KNbO3 (Amm2), +1.6% biaxial strain in the (010) plane / PBEsol (remark: without LO-TO splitting) / maximum zone-center phonon frequency (no LO-TO splitting) 583 cm-1 [observed: unstrained KNbO3 (orthorhombic perovskite, Amm2): highest zone-centre phonon 602 cm⁻¹ (ceramic, 300 K, Raman scattering)]
orthorhombic MoNb₃ (Immm, orthorhombic) / PBEsol (remark: without LO-TO splitting) / maximum zone-center phonon frequency (no LO-TO splitting) 242 cm-1
HfZr2Pt3Ga3 (Amm2) / PET-OMAD-S (machine-learned potential) (remark: without LO-TO splitting) / maximum zone-center phonon frequency (no LO-TO splitting) 212 cm-1
tetragonal In₂CuZr (P4/mmm, tetragonal), in the unit cell of ZrAgIn₂ / HSE06 (remark: without LO-TO splitting) / maximum zone-center phonon frequency (no LO-TO splitting) 194 cm-1
rhombohedral Sn₃TeSe₅ (R3, rhombohedral) / rVV10 (remark: without LO-TO splitting) / maximum zone-center phonon frequency (no LO-TO splitting) 209 cm-1
hexagonal AgNaS (P6₃/mmc, hexagonal) / PBEsol+D3(BJ) (remark: doubtful: it relaxed to a cell whose proportions differ from the given one's by over 8%; without LO-TO splitting) / maximum zone-center phonon frequency (no LO-TO splitting) 247 cm-1
Hf2Pt2ZnHg (C2/m) / PBEsol (remark: without LO-TO splitting) / maximum zone-center phonon frequency (no LO-TO splitting) 203 cm-1
rhombohedral Ti₂ZrSe₆ (R-3, rhombohedral), (0001) in-plane biaxial strain of +3% / rVV10 (remark: without LO-TO splitting) / maximum zone-center phonon frequency (no LO-TO splitting) 244 cm-1